Calculated properties

When HoVO4 (I41/amd) is measured, the band gap is 3.79 eV (optical absorption). AM05 gives HoVO4 (space group I41/amd) (remark: 4f levels left out) a calculated least direct gap of 2.94 eV.
r2SCAN0 predicts that rhombohedral Li$_3$Al$_2$ (space group R$\bar{3}$m) has an energy of formation of -0.21 eV per atom.
As measured, CuI (F-43m) has a volume of 27.74 Å³/atom (diffraction). optB88-vdW predicts that gamma-CuI has a volume of 28.0 Å³ per atom.
When KH3Se2O6 (Pbcn) is measured, the optical gap is 4.9 eV (single crystal, 298 K, approximate value, optical absorption edge). G0W0 from HSE06 predicts that KH3Se2O6 (space group Pbcn) (on the r2SCAN+rVV10 structure) has a calculated band gap of 8.02 eV.
optB86b-vdW gives orthorhombic LuNiSi$_3$ (space group Cmmm) an energy of formation of -0.66 eV per atom.
r2SCAN+D3 gives orthorhombic YF$_3$ (space group Pnma) a calculated band gap of 8.72 eV.
As measured, Bi2O2(SeO3) (Aem2) has a = 11.425, b = 16.244, c = 5.487 Å (293 K, diffraction, on the paper's own axes). revPBE gives alpha-Bi$_2$O$_2$(SeO$_3$) a lattice constant a of 12.282 Å, a lattice constant b of 17.029 Å and a lattice constant c of 5.625 Å.
In experiments on BeI2 (I41/acd), the volume is 33.01 Å³/atom (diffraction). GGA-PBE gives beta-BeI$_2$ (remark: it relaxed far from the starting structure) a volume of 38.8 Å³ per atom.
Experimentally, Tl2Hg3Se4 (C2/c) has an optical gap of 1.57 eV (at an unstated temperature). PBE0 gives Tl2Hg3Se4 (space group C2/c) (on the r2SCAN+rVV10 structure) a calculated least direct gap of 2.55 eV.
MS2 gives monoclinic K$_4$Ge(P$_2$S$_6$)$_2$ (space group C2/c) an energy of formation of -0.75 eV per atom.
Experiment gives CaF2 (Fm-3m) a volume of 13.59 Å³/atom (diffraction). LDA gives cubic CaF$_2$ (space group Fm$\bar{3}$m) a volume of 12.6 Å³ per atom.
r2SCAN+rVV10 predicts that Ru2VGe (space group Fm-3m) has a net moment of 0.25 μB per atom.
In the lab, LuPd (Pm-3m) shows a volume of 20.04 Å³/atom (diffraction). r2SCAN+D4 gives CsCl-type LuPd (space group Pm$\bar{3}$m) a volume of 19.8 Å³ per atom.
As measured, CdP2 (P43212) has a refractive index of 3.281 (single crystal, at 632.8 nm, along c, 293 K). RPBE gives tetragonal CdP$_2$ (remark: of the electrons alone, at long wavelengths) a refractive index of 3.10 and a birefringence of 0.101.
PBE0 predicts that monoclinic Bi$_4$O$_3$(BO$_3$)$_2$ (space group P2$_1$/c) (remark: of the electrons alone, at long wavelengths) has a refractive index of 2.15 and a birefringence of 0.0451.
vdW-DF2 predicts that 1T-TiSe$_2$ has an energy of formation of -1.11 eV per atom.